Simulation summary

compound & space group & system & theory & remark & result & measured \\
\hline
tetragonal CsH$_2$NaPd & I4mm, #107 & ε$_{biax}$ = -1.5% in the (001) plane & DFT-r2SCAN & - & mean atomic volume 22 Å³/atom & - \\
cubic LiPtSiY & F$\bar{4}$3m, #216 & - & DFT-PBEsol & - & frequency of the lowest Γ-point optical mode (negative values denote imaginary frequencies) 144.4 cm^-1; one-third of the trace of the high-frequency dielectric tensor 18.53; long-wavelength refractive index n$_∞$ averaged over polarisation directions 4.304; optical birefringence (extraordinary minus ordinary) 0.000 & - \\
monoclinic KSbTe$_2$ & C2/c, #15 & - & r²SCAN+rVV10 & - & calculated minimum vertical band gap 1.203 eV & - \\
tetragonal InPd$_4$SnZn$_2$ & P4/mmm, #123 & - & GAM & - & density of states within about 0.2 eV of the Fermi energy 0.364 states/eV per atom & - \\
hexagonal Ba$_2$CuPdSb$_2$ & P$\bar{6}$m2, #187 & - & DFT-HSE06 & - & mean atomic volume 30 Å³/atom & - \\
tetragonal AgAu$_2$Ga & I4/mmm, #139 & - & DFT-HSE06 & - & mean atomic volume 17 Å³/atom & - \\
L12 Pd$_3$V & - & +0.75% uniaxial deformation along [111] & HISS & not the ground state; doubtful & frequency of the lowest Γ-point optical mode (negative values denote imaginary frequencies) 134.1 cm^-1 & - \\
Sr6AsN & C2/m & - & r²SCAN+D3(BJ) & - & calculated band gap 0.0 eV & - \\
orthorhombic Pt$_2$V & Cmcm, #63 & - & SevenNet-0 (machine-learned potential) & - & formation enthalpy -0.6 eV atom⁻¹ & Pt2V (Immm): formation enthalpy = -111.6 kJ/mol (direct synthesis calorimetry at 1473 K) \\
monoclinic NbPt$_2$Ta & C2/m, #12 & ε$_{biax}$ = +0.8% in the (001) plane & PET-MAD-S 1.6 (machine-learned potential) & without LO-TO splitting & top zone-centre optical mode 244 cm^-1 & - \\
InGeGaTe3 & I4mm & +2% biaxial strain in the (100) plane, other dimensions held & r²SCAN+SOC & - & ΔE vs. the undeformed cell 5.517 meV/atom; ⟨σ$_∥$⟩ (tension positive) 1.511 GPa & - \\
orthorhombic AlCo$_3$Hf$_2$ & Cmmm, #65 & - & DFT-PBEsol & - & formation enthalpy -0.4 eV atom⁻¹ & - \\